Computed values

crystal	space group	case	theory	result	observed
CoSi (cobalt monosilicide)	Pnma	-0.5% uniaxial strain parallel to [010]	r²SCAN	unit-cell parameter a 5.257 angstrom; unit-cell edge length b 2.878 angstrom; c-axis lattice parameter 5.988 angstrom; density ρ 6.380 g/cm³; average nearest-neighbour interatomic distance 2.265 angstrom; minimum first-shell distance around Co 2.265 angstrom	unstrained CoSi (cubic, P213): density = 6.6 g/cm³
IrRh2	I4/mmm	-	r²SCAN	unit-cell parameter a 2.697 angstrom; c-axis lattice parameter 11.46 angstrom; density ρ 15.87 g/cm³; average nearest-neighbour interatomic distance 2.684 angstrom	-
ullmannite-type IrBiS	-	-	r²SCAN	unit-cell parameter a 6.185 angstrom; density ρ 12.16 g/cm³; average nearest-neighbour interatomic distance 2.523 angstrom	a = 6.143 Å (pyrite type, 298 K, ordered), density = 12.41 g/cm³ (pyrite type, 298 K, ordered, X-ray density)
YCo3B2	P6/mmm	at 15 gigapascals	r²SCAN	unit-cell parameter a 4.907 angstrom; c-axis lattice parameter 2.890 angstrom; density ρ 7.917 g/cm³; average nearest-neighbour interatomic distance 2.158 angstrom; minimum first-shell distance around Co 2.024 angstrom; longest Co bond length in the first coordination shell 2.024 angstrom	YCo3B2 (P6/mmm) at ambient pressure: a = 5.021, c = 3.025 Å (diffraction)
WNi2	Cmcm	-	r²SCAN	unit-cell parameter a 7.692 angstrom; unit-cell edge length b 4.477 angstrom; c-axis lattice parameter 4.213 angstrom; density ρ 13.79 g/cm³; average nearest-neighbour interatomic distance 2.519 angstrom	-
Y2ZnIn	P4/mmm	-1.2% uniaxial strain parallel to [001]	r²SCAN	unit-cell parameter a 3.651 angstrom; c-axis lattice parameter 7.328 angstrom; density ρ 6.088 g/cm³; average nearest-neighbour interatomic distance 3.131 angstrom; minimum first-shell distance around Y 3.094 angstrom; longest Y bond length in the first coordination shell 3.916 angstrom	-
CaCdCu4O6	Pmm2	(100) plane strained biaxially by +1.5%	r²SCAN	unit-cell parameter a 4.004 angstrom; unit-cell edge length b 10.16 angstrom; c-axis lattice parameter 3.607 angstrom; density ρ 5.685 g/cm³; average nearest-neighbour interatomic distance 1.939 angstrom; longest Cu bond length in the first coordination shell 2.007 angstrom	-
ordered ZnSn0.5Si0.5N2	Pm	-	r²SCAN	unit-cell parameter a 5.248 angstrom; unit-cell edge length b 3.201 angstrom; c-axis lattice parameter 5.785 angstrom; density ρ 5.702 g/cm³; average nearest-neighbour interatomic distance 1.861 angstrom; interaxial angle β in the conventional cell 90.90 degrees	-
LuLi2GaS4	I-4	-	r²SCAN	unit-cell parameter a 5.671 angstrom; c-axis lattice parameter 11.07 angstrom; density ρ 3.607 g/cm³; average nearest-neighbour interatomic distance 2.364 angstrom	-
beta-aluminum titanate	-	+1% uniaxial strain parallel to [001]	r²SCAN	unit-cell parameter a 3.577 angstrom; unit-cell edge length b 9.340 angstrom; c-axis lattice parameter 9.767 angstrom; density ρ 3.701 g/cm³; average nearest-neighbour interatomic distance 1.847 angstrom; minimum first-shell distance around Ti 1.834 angstrom	Al2TiO5 (pseudobrookite, Cmcm): a = 3.6 Å (Cmcm setting, single-crystal X-ray diffraction, on the paper's own axes); unstrained Al2TiO5 (Cmcm): density = 3.68 g/cm³ (theoretical full density)
NSe2O	P-1	-	r2SCAN+D3(BJ)	unit-cell parameter a 4.161 angstrom; unit-cell edge length b 7.874 angstrom; c-axis lattice parameter 10.39 angstrom; density ρ 4.016 g/cm³; average nearest-neighbour interatomic distance 1.711 angstrom; minimum first-shell distance around N 1.714 angstrom	-
Cs2KZrOF5	I4mm	-	HSE06	unit-cell parameter a 6.609 angstrom; c-axis lattice parameter 9.427 angstrom; density ρ 4.091 g/cm³; average nearest-neighbour interatomic distance 2.331 angstrom	-
LuHAt2	P63/mmc	at 2 GPa	HSE06+D3	unit-cell parameter a 3.931 angstrom; c-axis lattice parameter 15.33 angstrom; density ρ 9.646 g/cm³; average nearest-neighbour interatomic distance 2.699 angstrom; minimum first-shell distance around H 2.270 angstrom; longest H bond length in the first coordination shell 2.270 angstrom	-
SnGe2C	R3m	at 2 gigapascals	r²SCAN	unit-cell parameter a 3.754 angstrom; c-axis lattice parameter 18.64 angstrom; density ρ 6.043 g/cm³; average nearest-neighbour interatomic distance 2.152 angstrom; minimum first-shell distance around Sn 2.271 angstrom; longest Sn bond length in the first coordination shell 2.271 angstrom	-
Ga3Al2P2Sb3	R3m	+1% biaxial strain in the (0001) plane	HSE06	unit-cell parameter a 4.190 angstrom; c-axis lattice parameter 50.81 angstrom; density ρ 4.451 g/cm³; average nearest-neighbour interatomic distance 2.495 angstrom; minimum first-shell distance around P 2.379 angstrom; longest P bond length in the first coordination shell 2.507 angstrom	-
AgInI4	I-4	at 3 gigapascals	HSE06	unit-cell parameter a 6.049 angstrom; c-axis lattice parameter 11.77 angstrom; density ρ 5.633 g/cm³; average nearest-neighbour interatomic distance 2.725 angstrom; mean distance between the iodine site and the 2 closest atoms 2.747 angstrom	-